Simulation summary

orthorhombic SnO (space group Pca2$_1$), +3% strain along the [100] axis, no transverse cell relaxation by HSE06 -> computed smallest direct gap 2.474 eV, hole mass (harmonic mean over directions) 0.770 m_e, median energy of the optical transitions 5.068 eV; vs measured: unstrained SnO (P4/nmm): smallest direct gap 2.27 eV
cubic Pt$_7$Pb (space group Fm-3m), (110) biaxial strain, ε = +2% by EAM (force field) -> energy relative to the unstrained cell 3.184 meV/atom, mean in-plane stress, positive in tension 1.685 GPa
tetragonal TiMoWO$_9$ (space group P4mm) by GGA-PBEsol -> density of states within about 0.4 eV of the Fermi level 0.426 states/eV per atom, spin polarisation near the Fermi level -42.56 %, largest spin moment on one atom 0.590 μB
Mg2ZrCu4Ge (space group P4/mmm) by MACE-MPA-0 (machine-learned potential) -> bulk modulus 90 GPa
SrMnF6 (space group P312) by WC -> largest spin moment on one atom 2.675 μB
MoF6 (space group Pnma), -0.75% uniaxial strain along [001] by evGW0@r2SCAN -> computed band gap 8.19 eV
post-perovskite MgGeO$_3$ (space group Cmcm), (100) biaxial strain, ε = -2% by GGA-PBEsol -> volume 8.9 Å³/atom; vs measured: unstrained MgGeO3 (C2/c): volume 10.88 Å³/atom (293 K, diffraction)
MgCd3SeTe3 (space group P3m1) by HSE06 -> formation energy -0.73 eV/atom